DFT results

Crystal	Symmetry	Case	measured	Functional	Result
Y3TaN4	C2/c	-	-	r²SCAN	E_f -1.75 eV/atom
Pb3ZrTi2O9	Pmm2	-	-	r²SCAN	D_calc 7.76 g/cm^3; E_compound − E_competing phases 22 meV per atom; cohesive energy 5.84 eV/atom
ThMnB2	Pnma	-	-	r²SCAN	shear modulus μ 81 GPa; modulus of elasticity 193 GPa
WSi2O6	C2/c	-	-	r2SCAN+U	volume 12.3 A^3/atom
ScTaGe	P-62m	(11-20) face	-	r²SCAN	surface energy γ 1.89 J/m2
Ti3SnN2	P63/mmc	(10-12) face, slab: large	-	RPBE	DFT-RPBE adsorption energy E_ads of H -1.06 eV
Cd5(SH)2S3BrCl	Cmc21	(010) surface	-	HSE06, as a correction to r2SCAN+rVV10	HSE06 ionisation potential (IP) for the lowest-energy facet 6.81 eV; HSE06 electron affinity 3.92 eV
Co3Ni2Ga4Ge2	Immm	-	-	r²SCAN	total magnetic moment per atom 0.00 Bohr magnetons per atom
CsRbBa3IrTa3O13	Cmcm	-	-	r2SCAN+rVV10	K_0 114 GPa
rock-salt tantalum monocarbide	Fm-3m	-	shear modulus = 216 GPa (room-temperature experiment of Brown et al. 1966), Young's modulus = 550 GPa	r²SCAN	shear modulus μ 232 GPa; modulus of elasticity 567 GPa
perovskite KMgF3	Pm-3m	(211) surface	-	r2SCAN+rVV10	surface energy γ 1.02 J/m2
Tl3Ru4O14	C2	-	-	r²SCAN	D_calc 7.82 g/cm^3; E_compound − E_competing phases 7 meV per atom; cohesive energy 4.37 eV/atom; DOS(E_F) 0.19 per eV per atom
Hf2WTe2	I4/mmm	-	-	r2SCAN+rVV10	total magnetic moment per atom 0.00 Bohr magnetons per atom
Zr2Pd9Hg	P4/mmm	-	-	r²SCAN	shear modulus μ 68 GPa; modulus of elasticity 179 GPa
PtTi9O20	I-4	-	-	r²SCAN	K_0 191 GPa
MgMnO2	R-3m	-	-	r2SCAN+U	volume 10.1 A^3/atom